First-principles data

KNaSn2Cl6 (R3) | DFT (PBEsol) | lattice parameter a: 7.467 Å | lattice parameter c: 18.69 Å
nickel monotelluride (NiTe) (R3m), freestanding sheet, N = 3 layers | HSE06+D3(BJ) | D(E) averaged from about 0.2 eV below to about 0.2 eV above EF: 0.528 states/eV per atom
Cd3HgTe4 (I-42m), Bi substituting for Cd (Bi_Cd) (site 2 of 2), 1 out of 15 | DFT (r2SCAN) (remark: doubtful) | ΔE_sub: 2.06 eV
Ti2Ag (I4/mmm), Na substituting for Ag (Na_Ag), 1 out of 9 | DFT (r2SCAN) | ΔE_sub: 1.65 eV
La8Si5As (I-4), neutral La vacancy (site 1 of 2), 28-atom cell | DFT (r2SCAN) (remark: doubtful: the average over energy may be far from the value at the Fermi level itself, and can even change the other way) | D(E) averaged from about 0.4 eV below to about 0.4 eV above EF: 0.533 states/eV per atom
RuIr3 (Pm-3m) | DFT (PBEsol) | D(E) averaged from about 0.4 eV below to about 0.4 eV above EF: 0.885 states/eV per atom
YScRhPt (P4mm) | HSE12s | calculated Eg: 0.00 eV
UO2Br (Cmcm), freestanding sheet, N = 2 layers | rev-vdW-DF2+U | ionization potential: 7.48 eV
LiFeCl4 (I-4), (100) surface, 11.1 Å film | SCAN+rVV10 | magnetic moment per atom: 0.83 Bohr magnetons per atom
WRu2Ni (P4/mmm), Au substituting for Ni (Au_Ni), 1 out of 8 | hybrid DFT (HSE06) | D(E) averaged from about 0.4 eV below to about 0.4 eV above EF: 0.422 states/eV per atom
Sc5SiSe3S (Cm) | DFT (PBEsol) | volume: 19.2 A^3/atom
CaTi2Ga4 (I4/mmm) | DFT (r2SCAN) | lattice parameter a: 6.849 Å | lattice parameter c: 5.290 Å
WSi2C3 (P3m1), P substituting for C (P_C) (next to 4 Si), 1 out of 12 | hybrid DFT (HSE06) (remark: doubtful: it includes the strain energy of another functional's geometry) | ΔE_sub: 1.02 eV
In4Al2P3As3 (R3) | DFT (PBEsol) | me*: 0.07 m0
Ta2Nb3Ru (Cmmm), (010) surface, 6.8 Å thick film | DFT (PBEsol) | D(E) averaged from about 0.2 eV below to about 0.2 eV above EF: 1.114 states/eV per atom
Fe2Pd3Ni7 (Cmmm) | DFT (PBEsol) | magnetic moment per atom: 0.95 Bohr magnetons per atom
Sr2PdO3 (Immm) | DFT (r2SCAN) | lattice parameter a: 3.540 Å | lattice parameter b: 4.005 Å | lattice parameter c: 12.82 Å | mass density: 6.022 g/cm3 | average nearest-neighbor distance: 2.176 Å | smallest interatomic separation: 2.002 Å; vs observed: a = 3.531 Å (295 K, powder X-ray diffraction, on the paper's own axes), density = 6.06 g/cm³ (X-ray density, X-ray powder diffraction)
LiCrGe2O6 (C2/c), (001) surface, 10.2 Å thick film | r²SCAN+rVV10 | largest atomic spin magnetic moment: 2.494 μ_B
HfZrW2C4 (C2/m) | DFT (r2SCAN) | smallest interatomic separation: 2.190 Å
TaVMoRu (P4mm), Re substituting for Mo (Re_Mo), 1 out of 8 | PET-OMat-S (machine-learned potential) | ΔE_sub: -0.36 eV
BaScB2O6 (R-3), neutral vacant Ba site (Va_Ba), 40-atom cell, chemical potentials of the pure elements | r²SCAN+D3(BJ)+SOC | ΔEf: 11.66 eV
Y4ZrN5 (I4/m), neutral Zr-on-Y antisite, 30-atom cell | hybrid DFT (HSE06) | D(E) averaged from about 0.4 eV below to about 0.4 eV above EF: 0.158 states/eV per atom
MgZnO2 (P3m1), neutral He interstitial (He_i), 36-atom cell, chemical potentials of the pure elements | MACE-MPA-0 (machine-learned potential) | ΔEf: 0.51 eV
Fe2PtNiN (P4/mmm), Co substituting for Ni, 1 in 6 | DFT (r2SCAN) | D(E) averaged from about 0.4 eV below to about 0.4 eV above EF: 0.576 states/eV per atom | spin polarization near EF: -65.60 % | net μ_spin per cell: 40.72 μ_B | largest atomic spin magnetic moment: 2.890 μ_B
rhombohedral graphite (C) (R-3m), P substituting for C, 1 in 64 | rVV10 (remark: doubtful: the moment doesn't fit the electron count, so bands are partly filled on this k-mesh) | net μ_spin per cell: 0.555 μ_B | largest atomic spin magnetic moment: 0.039 μ_B
La2Ti2SiO9 (C2/m) | DFT (r2SCAN) | lattice parameter a: 17.03 Å | lattice parameter b: 5.745 Å | lattice parameter c: 7.660 Å | β (conventional cell): 111.1 degrees; vs observed: a = 17.029, b = 5.742, c = 7.631 Å (diffraction structure determination, on the paper's own axes)
HfTiF6 (Fm-3m), Cl substituting for F (Cl_F), 1 out of 24 | DFT (r2SCAN) | lattice parameter a: 8.122 Å | doped-site bond distance d_avg, averaged over the 2 nearest neighbours: 2.470 Å | relative variation of the volume per atom: -2.185 %
PbTe3 (P4/nmm) | DFT (r2SCAN) | D(E) averaged from about 0.4 eV below to about 0.4 eV above EF: 0.473 states/eV per atom
SnGeO3 (R-3) | DFT (LDA) | calculated Eg: 2.65 eV
cadmium metastannate (CdSnO3) (P2_1/m), (010) surface, 11.4 Å thick film | hybrid DFT (HSE06) | E_surf: 1.10 J m⁻²
Mg3Cd3Zn2S8 (P-4), Li substituting for Mg (Li_Mg) (site 1 of 2), 1 out of 6 | DFT (r2SCAN) | ΔE_sub: 2.19 eV
rubidium permanganate (RbMnO4) (Pnma) | hybrid DFT (HSE06) | lattice parameter a: 9.625 Å | lattice parameter b: 5.894 Å | lattice parameter c: 7.759 Å; vs observed: a = 9.541, b = 5.739, c = 7.636 Å (diffraction, on the paper's own axes)